LuAlTa<sub>2</sub>Se<sub>8</sub> (space group Cm), using the LuScTa<sub>2</sub>Se<sub>8</sub> cell parameters
functional: PBE
calculated smallest direct gap: 0.588 eV

Ga<sub>3</sub>P<sub>2</sub>As (space group P3m1), +3% [11-20]/[0001] shear strain
functional: LDA
calculated smallest direct gap: 1.095 eV

Ca<sub>2</sub>SrTi<sub>3</sub>O<sub>9</sub> (space group Amm2), -4.5% strain along [100], no Poisson relaxation
functional: PBE
calculated smallest direct gap: 2.569 eV

ordered Sn<sub>0.5</sub>Ge<sub>0.25</sub>Si<sub>0.25</sub> (space group R3m), under 1.5 GPa pressure
functional: PBEsol0
calculated smallest direct gap: 1.188 eV

B1 ScN, +3% strain along [001], no Poisson relaxation
functional: HSE06
remark: doubtful: the step to a band edge, which was taken from another method's bands, may not hold here
calculated smallest direct gap: 2.028 eV
measured: unstrained ScN (rock-salt, Fm-3m): smallest direct gap = 2.1 eV

ordered K<sub>0.5</sub>Na<sub>1.5</sub>Ga<sub>3</sub> (space group I4mm), (001) biaxial strain, ε = +3%
functional: r2SCAN
remark: doubtful: the gap is so narrow that the bands may be crossed or inverted
calculated smallest direct gap: 0.535 eV

ZnSnO<sub>3</sub> (space group C2/m)
functional: LDA
calculated smallest direct gap: 1.498 eV
measured: ZnSnO3 (R-3): optical gap = 3.7 eV (at an unstated temperature, by optical absorption)

4H-SiC
functional: HSE06
calculated smallest direct gap: 4.404 eV
measured: SiC (cubic, F-43m): smallest direct gap = 6.0 eV (300 K)

HfZrSnGeO<sub>8</sub> (space group Pm)
functional: GW (G0W0 from PBEsol)
calculated smallest direct gap: 3.810 eV

Sn5GeSi10 (space group P2), +1% biaxial strain in the (100) plane
functional: HSE06
calculated smallest direct gap: 0.415 eV

CaCd<sub>2</sub>As<sub>2</sub> (space group P-3m1), (0001) biaxial strain, ε = +3%
functional: LAK
calculated smallest direct gap: 0.739 eV

anatase TiO<sub>2</sub>, (100) biaxial strain, ε = +1.5%
functional: HSE06
calculated smallest direct gap: 3.962 eV
measured: unstrained TiO2 (anatase, I41/amd): smallest direct gap = 3.5 eV

AlBN<sub>2</sub> (space group P-4m2), +2.4% [100]/[001] shear strain
functional: LDA
calculated smallest direct gap: 2.963 eV

rhombohedral BaTiO<sub>3</sub> (space group R3m), (0001) biaxial strain, ε = -1%
functional: rSCAN
calculated smallest direct gap: 3.433 eV
measured: unstrained BaTiO3 (tetragonal, P4mm): smallest direct gap = 3.05 eV (single crystal, 298 K, from k^2 extrapolation, optical absorption edge)

Mn2PI (space group Cm), -2% uniaxial strain along [100]
functional: HSE06
calculated smallest direct gap: 2.397 eV
largest spin moment on one atom: 4.263 μB

Pb<sub>2</sub>HfTiO<sub>6</sub> (space group P4/mmm)
functional: r2SCAN
calculated smallest direct gap: 2.000 eV